K2LiInAs2 (Cmce): calculated and measured properties

Volume: calculated: r2SCAN+rVV10 26.29 Å³/atom; PET-MAD-S 1.6 (machine-learned potential) 26.66 Å³/atom; r2SCAN 26.8 Å³/atom; PBEsol 26.18 Å³/atom; HSE06 26.9 Å³/atom | lab: 26.55 Å³/atom (diffraction)